First-principles data

Within PBEsol, Cu3Au-type Cu3Pt (under uniaxial strain of +3% in the [110] direction) is found to have a computed band-gap energy of 0.00 eV. When unstrained Cu3Pt (ordered L1_2, Pm-3m) is measured, the band gap is 0 eV (metallic, no gap).

HgZnCaF6 (space group #44) was studied in PBEsol, where its computed band-gap energy equals 2.53 eV.

TiSnS4 (space group P3m1) (-3% biaxial strain in the (0001) plane) was studied in HISS, where its computed band-gap energy equals 1.24 eV.

AuNiIr4 (space group #123) was studied in HSE06, where its computed band-gap energy equals 0.00 eV.

AgLaTe2 (space group R-3m) was studied in PBEsol, where its computed band-gap energy equals 1.03 eV.

Within PBEsol, In4AlGaN6 (space group Pm) (+1% uniaxial strain along [100]) (remark: doubtful: the gap is so narrow that the bands may be crossed or inverted) is found to have a computed band-gap energy of 0.14 eV.

Within HSE03+SOC, Al4NSb3 (space group I-42m) (+3% uniaxial strain along [110]) is found to have a computed band-gap energy of 0.25 eV.

MnO (space group #36) (-2% equibiaxial strain in (001)) was studied in LDA+U, where its computed band-gap energy equals 0.84 eV. As measured, unstrained MnO (Fm-3m) has a band gap of 4.13 eV (powder, UV-vis spectroscopy).

Within evGW0@r2SCAN, BeAlSiPN2 (space group Cc) is found to have a computed band-gap energy of 2.72 eV.

CoAsO4 (space group #12) was studied in HISS, where its computed band-gap energy equals 5.40 eV.

Zn2Au2La (space group #139) (under uniaxial strain of +0.5% in the [001] direction) was studied in HISS+SOC, where its computed band-gap energy equals 0.00 eV.

Ag2MgGeSe4 (space group #121) was studied in r2SCANh, where its computed band-gap energy equals 1.21 eV.